| Formula | Symmetry | System | experiment | Functional | Remark | Result |
|---|---|---|---|---|---|---|
| BAlN2 | P-4m2 | - | - | DFT (PBE) | - | static permittivity 10.7 |
| SnWO5 | I4mm | - | - | r2SCAN meta-GGA | doubtful | mean electron mass 1.45 electron masses |
| CdF2 | Pbcn | - | CdF2 (Fm-3m): volume 13.03 Å³/atom (diffraction) | DFT (PBE) | - | volume 15.7 Å³ per atom |
| Li4Fe3NiO8 | R-3m | -1.2% isotropic strain within the (0001) plane | - | DFT (PBEsol) | - | lattice constant a 5.570 Å; lattice constant c 14.19 Å; density 4.990 g/cm³; mean distance to the nearest neighbour 1.954 Å; shortest distance from Ni to its first shell of neighbours 1.971 Å; longest distance from Ni to its first shell of neighbours 1.971 Å |
| LaCrTeO6 | P-31m | - | - | r2SCAN meta-GGA | - | density 5.485 g/cm³; mean distance to the nearest neighbour 2.010 Å; lattice constant a 5.280 Å; lattice constant c 10.39 Å |
| Ni4Al2BiSb | Pm | -0.5% strain applied along the [001] axis | - | AM05 | - | volume 14.7 Å³ per atom |
| BiPO5 | Cc | - | - | DFT (PBE) | - | mean distance from the Bi site to its 4 nearest neighbours 2.363 Å |
| yttrium scandate | P3m1 | - | - | SevenNet-0 (machine-learned potential) | - | volume 12.7 Å³ per atom |
| Hf2ZrS2Se4 | - | sheet | - | DFT (PBEsol) | - | lowest optical phonon at the zone centre (negative if imaginary) 50.50 cm⁻¹ |
| rutile tin dioxide | - | +2% isotropic strain within the (110) plane | - | r2SCAN meta-GGA | - | strain normal to the (110) plane -0.747 % |
| 4H-SiC | P63mc | +2.4% biaxial strain in the (0001) plane, other dimensions held | - | PET-OMAD-S+D3(BJ) (machine-learned potential) | - | lowest optical phonon at the zone centre (negative if imaginary) 186.4 cm⁻¹ |
| hcp scandium | - | - | C33 105.1 GPa (α, close-packed hexagonal, single crystal, 300 K), C44 27.7 GPa (hcp, single crystal, 298 K), Poisson's ratio 0.279 (hcp, α, 298 K), longitudinal speed of sound 5.57 km/s (polycrystal, transducer transit time), transverse speed of sound 3.07 km/s, Debye temperature 359 K | DFT (PBE) | - | elastic constant C33 101.1 GPa; elastic constant C44 29.19 GPa; Poisson's ratio (Hill average) 0.256; longitudinal speed of sound in a polycrystal 5.650 km/s; transverse speed of sound in a polycrystal 3.237 km/s; elastic Debye temperature 368.0 K |
| SnGeF8 | - | sheet | - | DFT (PBE) | - | ionization potential 10.66 eV |
| Sn3SiO8 | C2/m | - | - | rigid-ion Morse (force field) | - | volume 11.0 Å³ per atom |
| lithium hexafluorohafnate | P-31m | - | - | DFT-LDA | - | mean electron mass 3.25 electron masses |
| YScGaN3 | P3m1 | - | - | DFT (PBE) | - | shear modulus (Hill average) 63.76 GPa; Young's modulus (Hill average) 170.9 GPa; elastic constant C11 321.2 GPa; elastic constant C12 130.1 GPa; elastic constant C13 86.81 GPa |
| BaNCTeCl | P21/m | -2.4% biaxial strain in the (100) plane | - | DFT (PBE) | doubtful | hole mass (harmonic mean over directions) 1.276 m_e |
| Ru2NiAl3 | Cmmm | - | - | DFT-LDA | doubtful: the average over energy may be far from the value at the Fermi level itself, and can even change the other way | density of states within about 0.2 eV of the Fermi level 0.248 states/eV per atom |
| KScPb2S6 | Amm2 | - | - | r2SCAN meta-GGA | - | mean electron mass 0.45 electron masses |
| Cs2S | P63/mmc | - | - | DFT (PBEsol) | - | shear modulus (Hill average) 7.61 GPa; Young's modulus (Hill average) 20.09 GPa; elastic constant C11 35.05 GPa; elastic constant C12 27.08 GPa; elastic constant C13 7.93 GPa |
| SnSiO4 | I-4 | - | - | PBE+D3(BJ) | - | volume 17.3 Å³ per atom |
| Cd3HgTe4 | Pm | -1.5% strain applied along the [010] axis | - | DFT (PBE) | doubtful: the gap is so narrow that the bands may be inverted | mean electron mass 0.03 electron masses |
| body-centered cubic silver | - | - | - | DFT (PBEsol) | - | mean Fermi velocity 13.73 10⁵ m/s; elastic constant C11 107.9 GPa; elastic constant C12 118.9 GPa; elastic constant C44 67.57 GPa |
| Mg2GeSiN4 | Pc | +1% strain applied along the [100] axis | - | DFT-LDA | - | mean electron mass 0.32 electron masses |
| rock-salt silver chloride | - | +1.5% [001]/[110] shear strain | - | MACE-MPA-0 (machine-learned potential) | - | energy relative to the unstrained cell 0.094 meV/atom; shear stress 0.090 GPa |
| Cr2OSCl2 | Pmm2 | - | - | HSEsol | - | largest spin moment on one atom 3.092 μB |
| CdSn5O6 | Cm | +0.75% uniaxial strain along [100] | - | PBE+D3(BJ) | - | lattice constant a 10.39 Å; lattice constant b 5.451 Å; lattice constant c 7.668 Å; density 6.359 g/cm³; mean distance to the nearest neighbour 2.202 Å; shortest distance from O to its first shell of neighbours 2.155 Å |
| Zn5S3Te2 | R3m | - | - | PBEsol+D3(BJ) | doubtful: the gap is so narrow that the bands may be crossed or inverted | computed smallest direct gap 0.143 eV |
| PdCo2 | C2/c | - | - | DFT (PBEsol) | - | volume 11.9 Å³ per atom |
| cubic SrNbO3 | - | - | SrNbO3 (Pnma): volume 13.07 Å³/atom (diffraction) | DFT-LDA | - | volume 12.7 Å³ per atom |
| TiSi3C4 | P3m1 | - | - | DFT-LDA | - | computed smallest direct gap 1.373 eV |
| CoNiAl2 | P21 | -2% uniaxial strain along [100] | - | r2SCAN meta-GGA | - | density of states within about 0.2 eV of the Fermi level 0.721 states/eV per atom; energy relative to the unstrained cell 3.680 meV/atom; uniaxial stress, positive in tension -5.073 GPa |